Computed values

tetragonal ZrMoO5 (I4mm, #107) by CHGNet 0.3.0 (machine-learned potential) → volume 20.0 Å³/atom
Mo2Co2Ni (I4/mmm), +1.5% biaxial strain in the (110) plane by GGA-PBEsol → volume 12.4 Å³/atom
rhombohedral Mg6Sb3As (R-3m, #166), at 3 GPa by SevenNet-0 (machine-learned potential) → volume 26.0 Å³/atom
monoclinic Hg5ZnSSe5 (Pm, #6) by PET-OMat-S (machine-learned potential) → volume 28.8 Å³/atom
cubic NiO (Fm-3m, #225), -0.75% biaxial strain in the (001) plane by DFT-LDA (remark: not the ground state; doubtful) → volume 8.2 Å³/atom; vs expt.: unstrained NiO (Fm-3m): volume 9.08 Å³/atom (diffraction)
rhombohedral ScNbC2 (R-3m, #166), +1% biaxial strain in the (0001) plane by GGA-PBE → volume 11.9 Å³/atom
Fe3Al (Fm-3m) by GGA-PBEsol → volume 11.5 Å³/atom
Mn2Fe2CoNi3 (P4mm) by SevenNet-0 (machine-learned potential) → volume 10.9 Å³/atom
Gd3La3Ga2O10 (Fmm2) by GGA-PBEsol → volume 14.6 Å³/atom
tetragonal Ge2Si (I4/mmm, #139) by r²SCAN (remark: doubtful: it relaxed to a cell whose proportions differ from the given one's by over 8%) → volume 19.1 Å³/atom
Cs6OCl4 (R-3c), +2% biaxial strain in the (0001) plane by GGA-PBE → volume 42.0 Å³/atom; vs expt.: unstrained Cs6OCl4 (R-3c): volume 38.18 Å³/atom (diffraction)
orthorhombic SiGe (Pmma, #51) by PET-MAD-S 1.6 (machine-learned potential) → volume 21.4 Å³/atom